SrScAgS3 (space group Cmcm) by MACE-MPA-0+D3(BJ) (machine-learned potential) -> average volume per atom 21 A^3/atom
Ba2PtSe (space group P4/mmm) by GLLB-SC (remark: doubtful) -> reciprocal of the direction-averaged inverse hole effective mass 0.412 m0
Sn2TiO4 (space group P42/mbc) by r²SCAN -> unit-cell parameter a 8.534 Å, cell length c 5.922 Å, ρ 5.378 g/cc, average nearest-neighbor distance 2.010 Å [experimental value: a = 8.492, c = 5.923 Å (X-ray diffraction)]
CaSiF6 (space group Fm-3m) by SevenNet-0 (machine-learned potential) -> speed of sound (longitudinal, polycrystalline) 6.296 km/s, aggregate shear-wave velocity VS 3.261 km/s, ΘD (elastic) 432.4 K
ordered Cs0.5Rb1.5SbF5 (space group Amm2) by r²SCAN -> static dielectric constant ε0 7
Li2CaMgCl6 (space group R3) by r²SCAN -> average volume per atom 22 A^3/atom
La5YO9 (space group P31m) by r2SCAN+D3(BJ) -> average volume per atom 16 A^3/atom
BaCrNiAs2 (space group I-4m2), 8 GPa by LAK (remark: doubtful) -> net magnetization 0.4 μB per atom
Rb3CuI2 (space group Immm), +0.5% biaxial strain in the (001) plane by DD-RSH-CAM -> calculated Eg^dir 3.811 eV
HfTaNb2C4 (space group Cmmm) by GGA-PBEsol -> compression modulus 309 GPa
K2PbSnAs2 (space group P3m1) by LDA -> calculated Eg^dir 0.581 eV
cubic perovskite AgZnF3 by DD-RSH-CAM -> calculated Eg^dir 7.659 eV